1. monoclinic AgAuCu4 (C2/m, monoclinic), -1.5% uniaxial strain along [010]: PET-MAD-S 1.6 (machine-learned potential) volume 13.5 Å³ per atom
2. hexagonal Hf4MgN2Te (P-6m2, hexagonal): r2SCAN volume 17.1 Å³ per atom
3. monoclinic TiPtTe4 (P2/m, monoclinic), at 1 GPa: rev-vdW-DF2 volume 26.0 Å³ per atom
4. monoclinic La4IrO7 (C2/m, monoclinic), at 6 GPa: r2SCAN volume 14.8 Å³ per atom
5. Sb2Ga2Se3Te3 (P2/m): rev-vdW-DF2 volume 27.5 Å³ per atom
6. monoclinic Ca2N2S (C2/c, monoclinic): PBEsol volume 16.9 Å³ per atom
7. rhombohedral WSiC2 (R3m, rhombohedral): r2SCAN volume 11.6 Å³ per atom
8. tetragonal CaRhC (P42/mmc, tetragonal): r2SCAN volume 16.7 Å³ per atom
9. chalcopyrite CdGeAs2, -3.6% biaxial strain in the (100) plane: r2SCAN volume 24.4 Å³ per atom
10. rhombohedral LiYbS2 (R-3m, rhombohedral): BEEF-vdW volume 19.7 Å³ per atom
11. rhombohedral UCdO4 (R-3m, rhombohedral), +3% biaxial strain in the (0001) plane: r2SCAN volume 12.8 Å³ per atom; vs experimental value: unstrained UCdO4 (Cmmm): volume 14.09 Å³/atom (diffraction)
12. monoclinic Ni2Fe (P2/m, monoclinic): PBEsol volume 10.7 Å³ per atom
13. monoclinic Na3BrI2 (Cm, monoclinic), Cm order with 50% unlike pairs: PET-OMat-S (machine-learned potential) volume 42.6 Å³ per atom
14. monoclinic C8H7NO2 (P21, monoclinic), at 0.5 GPa: PET-MAD-S 1.6+D3(BJ) (machine-learned potential) volume 9.0 Å³ per atom; vs experimental value: C8H7NO2 (P21) at ambient pressure: volume 9.86 Å³/atom (110 K, diffraction)
15. famatinite Cu3SbS4, +1.6% uniaxial strain along [110]: PBEsol volume 19.1 Å³ per atom; vs experimental value: unstrained Cu3SbS4 (I-42m): volume 19.49 Å³/atom (diffraction)
16. Au5Zn4Si (P4/mmm): PBEsol volume 15.5 Å³ per atom
17. Sr3Sc2O6 (I4/mmm): WC volume 14.8 Å³ per atom
18. rhombohedral Hf2NiAl3 (R-3m, rhombohedral): TM volume 15.9 Å³ per atom
19. fcc In: r2SCAN volume 26.4 Å³ per atom; vs experimental value: In (I4/mmm): volume 25.49 Å³/atom (diffraction)
20. La3Zn2Cd4 (C2/m): PBEsol volume 24.2 Å³ per atom
21. RbMgAuTe2 (Cmme): LDA volume 30.9 Å³ per atom
22. orthorhombic Ga2Al3As4Sb (Imm2, orthorhombic): PET-OMat-S (machine-learned potential) volume 24.9 Å³ per atom
23. orthorhombic Al2B2NAs3 (Amm2, orthorhombic): optB88-vdW volume 15.9 Å³ per atom
24. Co2PtTiSi2 (P-4m2): rSCAN volume 14.2 Å³ per atom